DFT results

[r2SCAN0] tetragonal ordered Mg₀.₅Hg₀.₂₅Zn₀.₂₅Te [#115], substitutional Ga on the Hg site, 1 in every 4 substituted: calculated largest energy gap near the Fermi level = 1.588 eV, calculated E_LUMO − E_HOMO = 0.000 eV
[PBEsol] rhombohedral BeZnSeTe [#160]: calculated largest energy gap near the Fermi level = 1.431 eV, calculated E_LUMO − E_HOMO = 1.431 eV
[r2SCAN+rVV10] CdI2-type HfS₂, substitutional Fe on the Hf site, 1 in every 9 substituted (remark: doubtful): calculated largest energy gap near the Fermi level = 0.592 eV, calculated E_LUMO − E_HOMO = 0.000 eV; vs expt.: undoped HfS2 (1T, CdI2-type, P-3m1): band gap = 1.99 eV (300 K, optical absorption)
[DD-RSH-CAM] triclinic BiTaO₄: calculated largest energy gap near the Fermi level = 4.876 eV, calculated E_LUMO − E_HOMO = 4.876 eV; vs expt.: band gap = 3.06 eV (powder, UV-vis diffuse reflectance)
[r²SCAN] monoclinic Li₅AlS₄ [#11], neutral antisite Al on the S sublattice (site 2 of 3), 40-atom host supercell: calculated largest energy gap near the Fermi level = 1.576 eV, calculated E_LUMO − E_HOMO = 0.986 eV
[vdW-DF3-opt2] orthorhombic BaSc₂Te₄ [#63], substitutional Cd on the Sc site, 1 in every 8 substituted: calculated largest energy gap near the Fermi level = 0.249 eV, calculated E_LUMO − E_HOMO = 0.000 eV
[HSE06] tetragonal Cs₂MgI₄ [#139], neutral Mg-site vacancy, 35-atom host supercell: calculated largest energy gap near the Fermi level = 3.718 eV, largest local spin magnetic moment μ_spin = 0.510 μ_B
[HSE06] RbCl2F [Cm]: calculated largest energy gap near the Fermi level = 4.487 eV, calculated E_LUMO − E_HOMO = 4.487 eV
[PBEsol] RbBe4As3 [P4/mmm], neutral As vacancy (4-fold site), 32-atom cell (remark: doubtful: the moment doesn't fit the electron count, so bands are partly filled on this k-mesh): calculated largest energy gap near the Fermi level = 0.684 eV, calculated E_LUMO − E_HOMO = 0.000 eV
[HSE06] Pb6SeTe5 [Pmmm], neutral Pb vacancy (site 1 of 4), 24-atom cell: calculated largest energy gap near the Fermi level = 1.201 eV, calculated E_LUMO − E_HOMO = 0.000 eV
[HISS] Bi₂S₂Se, free-standing 2D crystal: calculated largest energy gap near the Fermi level = 1.913 eV, calculated E_LUMO − E_HOMO = 1.913 eV
[DD-r2SCANH] orthorhombic SiO₂ [#36], neutral O-site vacancy (site 1 of 5), 24-atom host supercell: calculated largest energy gap near the Fermi level = 9.603 eV, calculated E_LUMO − E_HOMO = 9.603 eV; vs expt.: undoped SiO2 (amorphous, fused silica): band gap = 8.9 eV
[HSE12] K4Ag2SbBi [Amm2]: calculated largest energy gap near the Fermi level = 1.821 eV, calculated E_LUMO − E_HOMO = 1.821 eV
[LDA] Hf₂TiS₅Se, substitutional Sb on the Hf site (next to 6 S) in a sheet, Sb doping level: 25%: calculated largest energy gap near the Fermi level = 0.266 eV, calculated E_LUMO − E_HOMO = 0.000 eV
[HSE06] HgWO4 [C2/c]: calculated largest energy gap near the Fermi level = 3.737 eV, calculated E_LUMO − E_HOMO = 3.737 eV
[HSE06+D3(BJ)] trigonal ordered Ga₀.₅Al₀.₅Se₀.₅S₀.₅ [#156]: calculated largest energy gap near the Fermi level = 2.083 eV, calculated E_LUMO − E_HOMO = 2.083 eV
[r²SCAN] NaLaRuH6 [F-43m]: calculated largest energy gap near the Fermi level = 2.631 eV, calculated E_LUMO − E_HOMO = 2.631 eV
[HSE06+D3(BJ)] monoclinic In₂GaSe₃ [#12], substitutional Pb on the Ga site, 1 in every 6 substituted: calculated largest energy gap near the Fermi level = 0.857 eV, calculated E_LUMO − E_HOMO = 0.000 eV
[HSE06] rhombohedral Sb₂Se₂Te [#166], substitutional Au on the Sb site, 1 in every 26 substituted (remark: doubtful: the k-mesh, or the interpolation on it, may be too coarse): calculated largest energy gap near the Fermi level = 0.708 eV
[PBE0@PBE] monoclinic Ga₄Al₂P₃As₃ [#6]: calculated largest energy gap near the Fermi level = 2.576 eV, calculated E_LUMO − E_HOMO = 2.576 eV
[M06-2X] β-Ga₂O₃, substitutional Rh on the Ga site (6-fold site), 1 in every 12 substituted: calculated largest energy gap near the Fermi level = 7.531 eV, calculated E_LUMO − E_HOMO = 7.531 eV; vs expt.: undoped Ga2O3 (C2/m): band gap = 4.85 eV (300 K)
[r²SCAN] monoclinic K₂Sn₂S₅ [#15], substitutional Se on the S site (site 1 of 3), 1 in every 20 substituted: calculated largest energy gap near the Fermi level = 1.850 eV, calculated E_LUMO − E_HOMO = 1.850 eV; vs expt.: undoped K2Sn2S5 (monoclinic, C2/c): band gap = 2.36 eV
[MS1] α-TeO₂, substitutional B on the Te site, 1 in every 8 substituted: calculated largest energy gap near the Fermi level = 2.869 eV, calculated E_LUMO − E_HOMO = 0.000 eV; vs expt.: undoped TeO2 (P41212): band gap = 3.58 eV (powder, 295 K, diffuse reflectance)
[EV93] orthorhombic Y₃Sc₂In₂N₇ [#44]: calculated largest energy gap near the Fermi level = 0.957 eV, calculated E_LUMO − E_HOMO = 0.957 eV
[r²SCAN] triclinic Ga₃Al₂BAs₆ [#1], substitutional Si on the Al site (site 1 of 2), 1 in every 4 substituted: calculated largest energy gap near the Fermi level = 0.641 eV, calculated E_LUMO − E_HOMO = 0.000 eV
[r2SCANh] MgAl10O16 [R3m], H substituting for O (site 1 of 8), 1 in 16: calculated largest energy gap near the Fermi level = 3.396 eV, calculated E_LUMO − E_HOMO = 1.718 eV, total magnetic moment per cell = 1 μ_B, largest local spin magnetic moment μ_spin = 0.261 μ_B
[r2SCAN+rVV10] GeSi7 [R3m], Sb substituting for Si (site 12 of 14), 1 in 42: calculated largest energy gap near the Fermi level = 0.519 eV, calculated E_LUMO − E_HOMO = 0.000 eV
[DD-r2SCANH] CsYIn2Br6 [R3], neutral In vacancy (site 2 of 2), 30-atom cell (remark: doubtful): calculated largest energy gap near the Fermi level = 2.243 eV
[ωB97X] rhombohedral NaRhSe₂ [#166]: calculated largest energy gap near the Fermi level = 5.536 eV, calculated E_LUMO − E_HOMO = 5.536 eV
[LDA] rhombohedral InGaAl₅P₇ [#160]: calculated largest energy gap near the Fermi level = 1.009 eV, calculated E_LUMO − E_HOMO = 1.009 eV
[r²SCAN] B5P3AsSb [R3m]: calculated largest energy gap near the Fermi level = 0.358 eV, calculated E_LUMO − E_HOMO = 0.358 eV
[HSE06+D3(BJ)] triclinic NaAgCl₆ [#2], neutral Na self-interstitial, 32-atom host supercell: calculated largest energy gap near the Fermi level = 1.430 eV, calculated E_LUMO − E_HOMO = 0.149 eV, total magnetic moment per cell = 1 μ_B, largest local spin magnetic moment μ_spin = 0.323 μ_B